DFT results

According to PBE, the (110) surface plane of orthorhombic Cs$_2$LiCl$_3$ (Cmcm, #63) (thickness t = 8.4 Å) has a conduction band minimum below the vacuum level of 0.99 eV.

At the GFN1-xTB (tight binding) level, the neutral Ge vacancy in tetragonal Si$_3$CGe$_2$ (I$\bar{4}$m2, #119) (calculated in a cell of 30 atoms) shows a density of states within about 0.4 eV of the Fermi energy of 0.047 states/eV per atom.

At the rVV10 level, a sheet of 1T-TiSSe (P3m1) (2 layers) shows an electronic density of states at the Fermi level N(E$_F$) of 0.241 states/eV per atom.

At the LDA level, a two-dimensional crystal of rhombohedral GeBi$_2$Se$_2$Te$_2$ (R3m, #160) (2-layer) (remark: doubtful) shows an electron work function of 6.02 eV.

At the HSE06@PBE level, the (100) face of B4C4CaPb (No. 97) (5.4 Å thin film) shows an ionization potential of 4.91 eV.

According to r2SCAN, the (100) surface plane of ε-Ag$_3$Sn (Pmmn, #59) (thickness t = 7.2 Å) has an electron work function of 4.46 eV.

At the PBE level, rhombohedral SnSi$_3$C$_4$ (R3m, #160) shows a cell volume per atom of 11.9 Å³ per atom.

At the PBEsol level, P substituting for As in SrAgNiAs2 (I-4m2) (under +2% of biaxial strain in the (001) plane, 10% P) shows a density of states within about 0.4 eV of the Fermi energy of 0.387 states/eV per atom.

According to PBE, the (10$\bar{1}$0) surface plane of hexagonal AlInO$_3$ (P6$_3$/mmc, #194) (thickness t = 5.6 Å) has a conduction band minimum below the vacuum level of 4.56 eV.

According to PET-OMat-S (machine-learned potential), the (010) surface plane of monoclinic TiVCo$_2$Si$_2$ (P2$_1$/m, #11) (thickness t = 7.3 Å) has a surface energy per unit area of 2.64 J/m².

According to PBEsol, cubic AlIn$_3$N$_4$ (Pm$\bar{3}$m, #221) has a mass density of 7.587 g/cm3, a mean nearest-neighbour (NN) spacing of 2.270 Å, a lattice constant a of 4.540 Å, a mean interatomic distance between aluminum and its 6 nearest neighbouring atoms of 2.270 Å and a mean interatomic distance between indium and its 6 nearest neighbouring atoms of 2.270 Å.

According to PET-OMat-S (machine-learned potential), a neutral Cl vacancy in K2O6BrCl (R3m) (70-atom cell, from the pure elements) (remark: doubtful: it relaxed to a cell whose proportions differ from the given one's by over 8%) has a ΔE$_f$ of 1.60 eV.

At the r2SCAN level, O substituting for N (site 1 of 3) in orthorhombic ZrTi$_4$N$_5$ (Immm, #71) (doped with 20% oxygen) shows a lattice constant a of 3.043 Å, a length of lattice vector b of 4.344 Å, a unit-cell parameter c of 15.30 Å, a ⟨d⟩ from the doped site to its 6 NNs of 2.208 Å and an atomic volume change ΔΩ/Ω$_0$ of 0.201 %.

At the MACE-MPA-0 (machine-learned potential) level, orthorhombic V$_2$TaNbO$_8$ (Pmm2, #25) shows a cell volume per atom of 18.9 Å³ per atom.

At the PBEsol level, the (010) surface of Fe6Co5Ni (Cmmm) (17.8 Å film) shows a density of states within about 0.2 eV of the Fermi energy of 0.877 states/eV per atom, a degree of spin polarisation around E$_F$ of -63.61 % and a maximum local spin moment of 2.860 Bohr magnetons.

At the PBE level, a neutral Ge-on-Si antisite defect (next to 4 Ge) in rhombohedral Ge$_3$Si$_2$ (R$\bar{3}$m, #166) (30-atom simulation cell, Ge-rich chemical potentials) (remark: doubtful: it includes the strain energy of another functional's geometry) shows a ΔE$_f$ of 0.08 eV.

At the rVV10 level, Sn substituting for Ge in trigonal GeBiSb$_3$Te$_7$ (P3m1, #156) (1 of 4 replaced) shows a calculated gap between the highest occupied and lowest unoccupied levels of 0.169 eV.

According to PBE, MgPt2In3 (R3m) has a lattice constant a of 4.559 Å and a unit-cell parameter c of 22.16 Å.

According to rev-vdW-DF2, hexagonal MoTe$_2$ has a lattice constant a of 3.538 Å, a unit-cell parameter c of 14.13 Å, a mass density of 7.614 g/cm3, a mean nearest-neighbour (NN) spacing of 2.729 Å and an average interlayer spacing of 7.065 Å. As measured, it has a = 3.52, c = 13.97 Å (hexagonal) and a density of 7.7 g/cm³.

According to PBE0@PBE, the (110) surface plane of GaP (thickness t = 17.3 Å) has a calculated lowest direct bandgap of 3.060 eV. In experiments on bulk GaP (F-43m), the smallest direct gap is 2.74 eV (gap at the Γ point).

According to PBE, a neutral O vacancy in scheelite-type LuVO4 (I41/a) (24-atom cell, from the pure elements) has a ΔE$_f$ of 4.99 eV.

According to PBE, a (0001) film of In2O3 (about 10 Å thick) has a conduction band minimum below the vacuum level of 5.02 eV.

At the SevenNet-l3i5 (machine-learned potential) level, the barium strontium hafnium oxide BaSrHf2O6 (Fm-3m, #225) shows an enthalpy of formation of -3.37 eV atom⁻¹.

At the HSE06@PBE level, a two-dimensional crystal of trigonal Sn$_4$S$_5$Se$_3$ (P3m1, #156) (number of layers: 1) shows a calculated band gap of 1.68 eV. When bulk SnS1.25Se0.75 (alloy, P-3m1) is measured, the optical gap is 1.71 eV (300 K, piezoreflectance).